When C13H12N2O2 (P-1) at ambient pressure is measured, the volume is 10.06 Å³/atom (298 K, diffraction). C13H12N2O2 (P-1) (at 1 GPa) was studied in PET-OMat-S+D3(BJ) (machine-learned potential), where its atomic volume equals 8.7 Å3/atom.
Within GGA-PBEsol, tetragonal SnGaAuSe4 (#82) is found to have a ΔH_f of -0.32 eV atom⁻¹.